DFT results

At the r2SCAN+U level, MnRe$_2$O$_6$ (C2/m, No. 12) (remark: the magnetic order is undecided) shows a largest atomic moment of 4.15 μB, a magnetisation of 0.57 T, a size of the spin polarisation at Fermi level of 71 % and a lead of parallel spins over the best other order of 3 meV per magnetic atom.
At the r2SCAN+U level, Cs2FeTiO4 (C2) (remark: the magnetic order is undecided) shows a largest atomic moment of 3.29 μB, a magnetisation of 0.26 T and a lead of parallel spins over the best other order of -0.1 meV per magnetic atom.
At the r2SCAN+U level, CeNb$_2$O$_6$ (Cmmm, No. 65) (remark: the magnetic order is undecided) shows a largest atomic moment of 0.94 μB, a magnetisation of 0.00 T, a size of the spin polarisation at Fermi level of 0.0 % and a lead of parallel spins over the best other order of -3 meV per magnetic atom.
According to r²SCAN, BaNbS$_3$ (Pma2, No. 28) has a largest atomic moment of 0.25 μB, a magnetisation of 0.03 T, a size of the spin polarisation at Fermi level of 0.0 % and a lead of parallel spins over the best other order of 0.0 meV per magnetic atom.
At the r2SCAN+U level, UBO$_4$ (I4$_1$/amd, No. 141) shows a largest atomic moment of 0.88 μB, a magnetisation of 0.00 T and a lead of parallel spins over the best other order of -8 meV per magnetic atom.
As measured, Ru2FeSn (Fm-3m) has an ordered moment of 3.16 μB (for Fe, 15 K, neutron powder diffraction) and a saturation moment per atom of 0.825 μB (Heusler, 77 K, in a field of 7 kOe). At the r2SCAN+rVV10 level, Heusler Ru$_2$FeSn shows a largest atomic moment of 3.34 μB, a magnetisation of 0.86 T, a size of the spin polarisation at Fermi level of 11 % and a lead of parallel spins over the best other order of 45 meV per magnetic atom.
At the r²SCAN level, W$_2$CrB$_6$ (P6/mmm, No. 191) shows a largest atomic moment of 2.31 μB, a magnetisation of 0.00 T, a size of the spin polarisation at Fermi level of 0.0 % and a lead of parallel spins over the best other order of -8 meV per magnetic atom.
According to r2SCAN+rVV10, MgFe(OH)4 (P-3m1) has a largest atomic moment of 3.48 μB and a magnetisation of 0.59 T.
According to r2SCAN+U, FeNbV$_2$O$_8$ (Immm, No. 71) has a largest atomic moment of 3.98 μB, a magnetisation of 0.00 T and a lead of parallel spins over the best other order of -23 meV per magnetic atom.
At the r²SCAN level, AgHCl3 (Pnma) shows a largest atomic moment of 0.21 μB, a magnetisation of 0.00 T, a size of the spin polarisation at Fermi level of 0.0 % and a lead of parallel spins over the best other order of -7.1 meV per magnetic atom.
According to r2SCAN+U+rVV10, RbNiWCl$_6$ (Pmma, No. 51) has a largest atomic moment of 1.80 μB, a magnetisation of 0.00 T and a lead of parallel spins over the best other order of -177 meV per magnetic atom.
According to rev-vdW-DF2, 1T-titanium dibromide has a largest atomic moment of 1.27 μB, a magnetisation of 0.00 T, a size of the spin polarisation at Fermi level of 0.0 % and a lead of parallel spins over the best other order of -73 meV per magnetic atom.
According to PBE+U, F6FeGa (Imma) has a largest atomic moment of 4.02 μB, a magnetisation of 0.00 T and a lead of parallel spins over the best other order of -50 meV per magnetic atom.
At the r2SCAN+rVV10 level, NpO$_2$(CO$_3$) (Imm2, No. 44) shows a largest atomic moment of 0.77 μB, a magnetisation of 0.00 T and a lead of parallel spins over the best other order of -2 meV per magnetic atom.
According to r2SCAN+U+rVV10, Tl$_3$CrBrCl$_4$ (C2, No. 5) has a largest atomic moment of 3.42 μB, a magnetisation of 0.00 T and a lead of parallel spins over the best other order of -1 meV per magnetic atom.
At the r2SCAN+U level, Pb2MnF6 (C2/m) shows a largest atomic moment of 4.16 μB, a magnetisation of 0.00 T and a lead of parallel spins over the best other order of -25 meV per magnetic atom.
Experimentally, HgCr2O4 (Fd-3m) has an ordered moment of 1.74 μB (for Cr, assuming a single magnetic phase, at a low temperature, by neutron diffraction, on a polycrystal). According to r2SCAN+U, mercury chromite (HgCr$_2$O$_4$) (Fd$\bar{3}$m, No. 227) has a largest atomic moment of 2.50 μB, a magnetisation of 0.85 T and a lead of parallel spins over the best other order of 3 meV per magnetic atom.
According to PBE, CrGe$_2$O$_6$ (P4$_2$/mnm, No. 136) has a largest atomic moment of 1.69 μB, a magnetisation of 0.27 T, a size of the spin polarisation at Fermi level of 100 % and a lead of parallel spins over the best other order of 11 meV per magnetic atom.
At the r2SCAN+U level, CaMnCl4 (Fdd2) shows a largest atomic moment of 4.50 μB, a magnetisation of 0.00 T and a lead of parallel spins over the best other order of -12 meV per magnetic atom.
According to r²SCAN, Nb$_2$V$_4$ZnAl (P4/mmm, No. 123) has a largest atomic moment of 2.02 μB, a magnetisation of 0.00 T, a size of the spin polarisation at Fermi level of 0.0 % and a lead of parallel spins over the best other order of -289 meV per magnetic atom.
According to r²SCAN, Eu$_5$Nb$_4$SbO$_{20}$ (I4$_1$/a, No. 88) (remark: the magnetic order is undecided) has a largest atomic moment of 5.96 μB and a magnetisation of 0.00 T.
At the r2SCAN+U level, lithium cobalt silicate (Li$_2$CoSiO$_4$) (Pm, No. 6) shows a largest atomic moment of 2.48 μB, a magnetisation of 0.00 T and a lead of parallel spins over the best other order of -19.9 meV per magnetic atom.
According to r²SCAN, Fe2RuRh (Fm-3m) has a largest atomic moment of 3.40 μB, a magnetisation of 1.96 T, a size of the spin polarisation at Fermi level of 59 % and a lead of parallel spins over the best other order of 20 meV per magnetic atom.
At the r2SCAN+U level, WTcCl$_7$ (C2/m, No. 12) shows a largest atomic moment of 1.90 μB and a magnetisation of 0.00 T.